DFT results

orthorhombic LaGaO3 (Pnma), +1.5% biaxial strain in the (001) plane
functional: r2SCAN+D4
remark: without LO-TO splitting
highest optical phonon frequency at Γ: 691 cm-1

HfMgO$_6$Sc$_2$ (R-3)
functional: GW (G0W0@PBEsol)
theoretical VBM–CBM gap: 6.93 eV

TiAlH6 (R-3)
functional: DFT-LDA
remark: doubtful: it includes the strain energy of another functional's geometry
ΔE$_f$: -0.05 eV atom⁻¹

HfO$_6$ScTa (P4$_2$nm), uniaxially strained by +3% along [100]
functional: r2SCAN+D3(BJ)
theoretical VBM–CBM gap: 3.91 eV

HfNi$_4$Si$_4$Ta (Cmmm), at p = 10 GPa
functional: r2SCAN meta-GGA
distance from tantalum to the furthest atom in its first coordination sphere: 3.009 Å
relative volume change: -4.390 %

GeLi$_2$PbS$_3$Se (Cm), +2% isotropic strain within the (010) plane
functional: DFT (PBEsol)
energy relative to the unstrained structure: 3.647 meV/atom
mean biaxial stress (tension positive): 1.338 GPa

ordered W$_{0.25}$Mo$_{0.75}$N (Cmm2)
functional: PET-OMat-S (machine-learned potential)
remark: without LO-TO splitting
highest optical phonon frequency at Γ: 584 cm-1

ordered Cd$_{0.5}$Zn$_{0.5}$Se$_{0.5}$Te$_{0.5}$ (P3m1)
functional: LAK
theoretical VBM–CBM gap: 0.76 eV

ordered Sc$_{0.25}$Ga$_{0.5}$Al$_{0.25}$N (Cmmm)
functional: r2SCAN meta-GGA
electron band mass: 0.22 m0

BaSrFeTaO6 (F-43m)
functional: DFT (PBEsol)
remark: not the ground state
K$_0$: 159 GPa

Ga$_2$V$_2$Y (I4/mmm)
functional: HISS
cell volume per atom: 17.3 Å^3/atom

C2 In1 P1 Ta4 (P-6m2)
functional: optB88-vdW
density of states N(E) averaged over approximately E$_F$ ± 0.2 eV: 0.393 states/eV per atom

potassium azide (KN$_3$) (R-3m)
functional: DFT (PBEsol)
cell volume per atom: 20.0 Å^3/atom
experimental value: KN3 (I4/mcm): volume 16.62 Å³/atom (diffraction)

GeTe$_4$Ti (P2$_1$2$_1$2)
functional: N12
cell volume per atom: 27.0 Å^3/atom

omega-phase titanium, +1.5% [0001] uniaxial strain, lateral dimensions fixed
functional: HSE06 hybrid DFT
theoretical VBM–CBM gap: 0.00 eV
experimental value: unstrained Ti (hexagonal): band gap 0 eV (a metal, no gap)

Pb3O4 (Pbam), +4.5% uniaxial strain along [010]
functional: PET-OMat-S (machine-learned potential)
cell volume per atom: 18.3 Å^3/atom
experimental value: unstrained Pb3O4 (P42/mbc): volume 18.20 Å³/atom (293 K, diffraction)